Q: What does HSEsol give for M'-type yttrium orthotantalate?
A: The enthalpy of formation is -3.48 eV atom⁻¹.
When YTaO4 (P2/c) is measured, the formation enthalpy is -2067 kJ/mol (M' monoclinic, powder, 298 K, oxide melt solution calorimetry with literature oxide enthalpies).

Q: What does HSE give for rock-salt silver monofluoride?
A: The enthalpy of formation is -1.06 eV atom⁻¹.
Measurements on it find a formation enthalpy of -48.5 kcal/mol (NaCl type, 298 K).